First-principles data

formula; space group; theory; result; measured
trigonal Sn2Sb2Te4S; P-3m1; r²SCAN+rVV10 shifted to the HSE06 gap; "long-wavelength refractive index 6.03; high-frequency dielectric constant 36.3; index of refraction n for 589 nm light 5.15; optical anisotropy Δn in the long-wavelength limit 0.309; birefringence (λ = 589 nm) 0.951; direct optical absorption onset E_onset at 1 μm⁻¹ 0.64 eV"; -
tetragonal Fr2AgBr5; I4mm; r²SCAN+rVV10 shifted to the HSE06 gap; "long-wavelength refractive index 2.80; high-frequency dielectric constant 7.87; index of refraction n for 589 nm light 1.21; optical anisotropy Δn in the long-wavelength limit 1.031; birefringence (λ = 589 nm) 0.118; direct optical absorption onset E_onset at 1 μm⁻¹ 1.12 eV"; -
monoclinic Ca(HSeO4)2·H2O; P21/c; r²SCAN+rVV10 shifted to the HSE06 gap; "long-wavelength refractive index 1.68; high-frequency dielectric constant 2.84; index of refraction n for 589 nm light 1.70; optical anisotropy Δn in the long-wavelength limit 0.041; birefringence (λ = 589 nm) 0.042; constringence 58"; -
Rb3KMo2O8; P-3m1; r²SCAN shifted to the HSE06 gap; "long-wavelength refractive index 1.73; high-frequency dielectric constant 3.00; index of refraction n for 589 nm light 1.76; optical anisotropy Δn in the long-wavelength limit 0.035; birefringence (λ = 589 nm) 0.038; constringence 36"; -
orthorhombic Pb2Cu3O2(NO3)2(SeO3)2; Cmc21; r²SCAN+rVV10 shifted to the HSE06 gap; "long-wavelength refractive index 1.90; high-frequency dielectric constant 3.61; index of refraction n for 589 nm light 1.95; optical anisotropy Δn in the long-wavelength limit 0.062; birefringence (λ = 589 nm) 0.072; constringence 22"; -
orthorhombic ordered SnSe0.75S0.25; Pmn21; r²SCAN+rVV10 shifted to the HSE06 gap; "long-wavelength refractive index 4.93; high-frequency dielectric constant 24.3; index of refraction n for 589 nm light 5.11; optical anisotropy Δn in the long-wavelength limit 0.687; birefringence (λ = 589 nm) 0.807; direct optical absorption onset E_onset at 1 μm⁻¹ 0.65 eV"; -
monoclinic MnS3O9; Cc; r²SCAN+U shifted to the HSE06 gap; "long-wavelength refractive index 1.63; high-frequency dielectric constant 2.65; index of refraction n for 589 nm light 1.65; optical anisotropy Δn in the long-wavelength limit 0.108; birefringence (λ = 589 nm) 0.123; constringence 33"; -
monoclinic HfTeSe4; P2/m; r²SCAN+rVV10 shifted to the HSE06 gap; "long-wavelength refractive index 3.78; high-frequency dielectric constant 14.3; index of refraction n for 589 nm light 4.96; optical anisotropy Δn in the long-wavelength limit 1.041; birefringence (λ = 589 nm) 2.029; direct optical absorption onset E_onset at 1 μm⁻¹ 1.38 eV"; -
monoclinic C13H15Cl2NO; P21; r²SCAN+rVV10 shifted to the HSE06 gap; "long-wavelength refractive index 1.71; high-frequency dielectric constant 2.92; index of refraction n for 589 nm light 1.74; optical anisotropy Δn in the long-wavelength limit 0.073; birefringence (λ = 589 nm) 0.082; constringence 35"; -
monoclinic CsLiCeCl5; C2/c; r²SCAN+U shifted to the HSE06 gap; "long-wavelength refractive index 1.54; high-frequency dielectric constant 2.38; index of refraction n for 589 nm light 1.56; optical anisotropy Δn in the long-wavelength limit 0.022; birefringence (λ = 589 nm) 0.023; constringence 59"; -
rhombohedral NbHSe2; R3m; r²SCAN+rVV10 shifted to the HSE06 gap; "long-wavelength refractive index 3.31; high-frequency dielectric constant 10.9; index of refraction n for 589 nm light 3.75; optical anisotropy Δn in the long-wavelength limit 0.320; birefringence (λ = 589 nm) 0.484; direct optical absorption onset E_onset at 1 μm⁻¹ 2.60 eV"; -
RbEuMo2O8; P4/nnc; r²SCAN shifted to the HSE06 gap; "long-wavelength refractive index 1.91; high-frequency dielectric constant 3.66; index of refraction n for 589 nm light 1.96; optical anisotropy Δn in the long-wavelength limit 0.023; birefringence (λ = 589 nm) 0.025; constringence 22"; -
Ba(NO2)2·H2O; P65; r²SCAN shifted to the HSE06 gap; "long-wavelength refractive index 1.62; high-frequency dielectric constant 2.64; index of refraction n for 589 nm light 1.65; optical anisotropy Δn in the long-wavelength limit 0.127; birefringence (λ = 589 nm) 0.140; constringence 40"; -
monoclinic K2PbZrTe4; P2/m; r²SCAN shifted to the HSE06 gap+SOC; "long-wavelength refractive index 3.22; high-frequency dielectric constant 10.3; index of refraction n for 589 nm light 2.67; optical anisotropy Δn in the long-wavelength limit 0.784; birefringence (λ = 589 nm) 0.619; direct optical absorption onset E_onset at 1 μm⁻¹ 0.93 eV"; -
BaZr(IO3)6; P-1; r²SCAN shifted to the HSE06 gap; "long-wavelength refractive index 1.95; high-frequency dielectric constant 3.81; index of refraction n for 589 nm light 2.00; optical anisotropy Δn in the long-wavelength limit 0.079; birefringence (λ = 589 nm) 0.085; constringence 27"; -
monoclinic SrCuInS3; P21/m; r²SCAN shifted to the HSE06 gap; "long-wavelength refractive index 2.49; high-frequency dielectric constant 6.19; index of refraction n for 589 nm light 2.70; optical anisotropy Δn in the long-wavelength limit 0.165; birefringence (λ = 589 nm) 0.344; direct optical absorption onset E_onset at 1 μm⁻¹ 2.10 eV"; -
Cs3Lu2Cl9; R-3c; r²SCAN+rVV10 shifted to the HSE06 gap; "long-wavelength refractive index 1.72; high-frequency dielectric constant 2.96; index of refraction n for 589 nm light 1.74; optical anisotropy Δn in the long-wavelength limit 0.014; birefringence (λ = 589 nm) 0.016; constringence 46"; -
cubic Fr2NaInBr6; Fm-3m; r²SCAN+rVV10 shifted to the HSE06 gap; "long-wavelength refractive index 1.84; high-frequency dielectric constant 3.37; index of refraction n for 589 nm light 1.88; constringence 24; direct optical absorption onset E_onset at 1 μm⁻¹ 3.41 eV; theoretical energy difference ΔE (absorption onset minus band gap) 0.33 eV"; -
AgPb2Cl5; C2/c; r²SCAN shifted to the HSE06 gap+SOC; "long-wavelength refractive index 2.18; high-frequency dielectric constant 4.74; index of refraction n for 589 nm light 2.27; optical anisotropy Δn in the long-wavelength limit 0.066; birefringence (λ = 589 nm) 0.085; constringence 16"; -
cubic CdIn2S4; Fd-3m; r²SCAN shifted to the HSE06 gap; "long-wavelength refractive index 2.49; high-frequency dielectric constant 6.19; index of refraction n for 589 nm light 2.66; direct optical absorption onset E_onset at 1 μm⁻¹ 2.55 eV; theoretical energy difference ΔE (absorption onset minus band gap) 0.34 eV; direct optical absorption onset E_onset at 10 μm⁻¹ 3.56 eV"; refractive index = 2.55, electronic permittivity = 6.5
SrGeF6; R-3m; r²SCAN shifted to the HSE06 gap; "long-wavelength refractive index 1.47; high-frequency dielectric constant 2.16; index of refraction n for 589 nm light 1.48; optical anisotropy Δn in the long-wavelength limit 0.021; birefringence (λ = 589 nm) 0.021; constringence 110"; -
trigonal SrCaCuF6; P-31c; r²SCAN shifted to the HSE06 gap; "long-wavelength refractive index 1.41; high-frequency dielectric constant 2.00; index of refraction n for 589 nm light 1.42; optical anisotropy Δn in the long-wavelength limit 0.026; birefringence (λ = 589 nm) 0.026; constringence 99"; -
monoclinic BaCo3(P2O7)2; P21/c; r²SCAN+U shifted to the HSE06 gap; "long-wavelength refractive index 1.70; high-frequency dielectric constant 2.87; index of refraction n for 589 nm light 1.71; optical anisotropy Δn in the long-wavelength limit 0.026; birefringence (λ = 589 nm) 0.028; constringence 64"; -
monoclinic Sr2AgPuO6; C2/m; r²SCAN shifted to the HSE06 gap; "long-wavelength refractive index 2.42; high-frequency dielectric constant 5.87; index of refraction n for 589 nm light 3.05; optical anisotropy Δn in the long-wavelength limit 0.146; birefringence (λ = 589 nm) 0.659; direct optical absorption onset E_onset at 1 μm⁻¹ 2.13 eV"; -